First-principles data

1. Tl$_{2}$PbSnS$_{4}$ [I$\bar{4}$2m, No. 121]: r2SCAN+rVV10 volume per atom 26.6 Å³/atom
2. CuNi$_{3}$O$_{4}$ [Pm$\bar{3}$m, No. 221]: r²SCAN volume per atom 9.1 Å³/atom
3. Na3SeS2 [P-62m]: HSE calculated energy band gap 1.34 eV
4. LiAgS [Cmc2$_{1}$, No. 36]: r²SCAN E$_{f}$ -0.74 eV/atom
5. scheelite-type BaWO4 [I41/a]: HSE calculated minimum vertical gap between the valence and conduction bands 6.38 eV
6. BaBi$_{2}$O$_{6}$ [P6$_{3}$/mcm, No. 193]: r2SCANh net magnetization 0.00 μ_B/atom
7. yttrium titanium tantalate [Cm, No. 8]: r²SCAN incompressibility 144 GPa
8. La$_{2}$Pt$_{2}$Sb [P4/mbm, No. 127]: r²SCAN net magnetization 0.00 μ_B/atom
9. MgRh7H2 [Fm-3m]: r²SCAN density 10.67 g cm⁻³, cohesive energy 4.58 eV/atom, electronic DOS g(E$_{F}$) 0.725 per eV per atom
10. rocksalt neodymium monosulfide: GGA-PBE (remark: 4f moments left out) net magnetization 0.00 μ_B/atom
11. Li$_{5}$BO$_{4}$ [Pbca, No. 61]: HSE calculated minimum vertical gap between the valence and conduction bands 7.61 eV
12. Cs2KGaBr6 [Fm-3m]: HSE calculated energy band gap 3.39 eV
13. Rb$_{3}$Lu$_{2}$Br$_{9}$ [P$\bar{3}$m1, No. 164]: GGA-PBE calculated energy band gap 3.96 eV
14. NaBeAs [F$\bar{4}$3m, No. 216]: HSEsol calculated minimum vertical gap between the valence and conduction bands 2.92 eV, density 3.71 g cm⁻³, energy relative to the most stable decomposition products 312 meV/atom; vs experiment: NaBeAs (Ni2In type, P63/mmc): density = 3.16 g/cm³ (directly measured density)
15. NaCu$_{4}$Sb$_{2}$ [R$\bar{3}$m, No. 166]: r²SCAN density 6.55 g cm⁻³, energy relative to the most stable decomposition products 7 meV/atom, cohesive energy 3.23 eV/atom, electronic DOS g(E$_{F}$) 0.24 per eV per atom
16. BiGeTaO$_{6}$ [P$\bar{1}$, No. 2]: r2SCAN+rVV10 density 7.98 g cm⁻³, cohesive energy 5.82 eV/atom
17. SrCrHO2 [Pmma]: GGA-PBE volume per atom 11.3 Å³/atom
18. silica [P4$_{1}$22, No. 91]: r²SCAN density 2.31 g cm⁻³, cohesive energy 6.45 eV/atom; vs experiment: SiO2 (hexagonal): density = 2.65 g/cm³ (298 K); SiO2 (phase not stated): cohesive energy = 1864.9 kJ/mol, or 6.4428 eV per atom (298 K)
19. K$_{2}$PtTe [Cmcm, No. 63]: r²SCAN density 5.39 g cm⁻³, cohesive energy 3.18 eV/atom
20. cubic aluminum antimonide: HSEsol volume per atom 28.8 Å³/atom; vs experiment: volume = 28.86 Å³/atom (diffraction)
21. Sn$_{2}$AsP [P4/mmm, No. 123], no spin: r²SCAN density 6.30 g cm⁻³, cohesive energy 3.21 eV/atom, electronic DOS g(E$_{F}$) 0.329 per eV per atom
22. Ni$_{4}$S$_{3}$Br$_{2}$ [R$\bar{3}$m, No. 166]: r2SCAN+rVV10 calculated energy band gap 1.04 eV
23. tantalum borate [I4$_{1}$/a, No. 88]: GGA-PBE calculated minimum vertical gap between the valence and conduction bands 3.29 eV
24. cubic HfO2 [Fm-3m]: HSE volume per atom 10.8 Å³/atom; vs experiment: volume = 11.15 Å³/atom (diffraction)
25. HgAl2Te4 [C2/m]: HSE calculated energy band gap 2.01 eV
26. 1T-lithium titanium disulfide [P$\bar{3}$m1, No. 164]: HSE volume per atom 16.5 Å³/atom; vs experiment: volume = 16.03 Å³/atom (diffraction)
27. IrTe6Cl3 [R-3c]: r2SCAN+D4 E$_{f}$ -0.45 eV/atom
28. lutetium oxyhydroxide [P$\bar{4}$2$_{1}$m, No. 113]: HSE volume per atom 10.0 Å³/atom
29. Ir$_{2}$Zn$_{2}$In [P$\bar{3}$m1, No. 164]: r²SCAN net magnetization 0.00 μ_B/atom
30. MnNpF$_{6}$ [I4/m, No. 87]: r2SCAN+U E$_{f}$ -3.59 eV/atom
31. sodium tetrafluoroaurate [I4/mcm, No. 140]: r2SCAN+rVV10 volume per atom 13.3 Å³/atom; vs experiment: volume = 13.90 Å³/atom (diffraction)
32. RbLuO$_{2}$ [P6$_{3}$/mmc, No. 194]: r2SCANh calculated minimum vertical gap between the valence and conduction bands 5.02 eV, density 7.51 g cm⁻³; vs experiment: RbLuO2 (R-3m): density = 7.6 g/cm³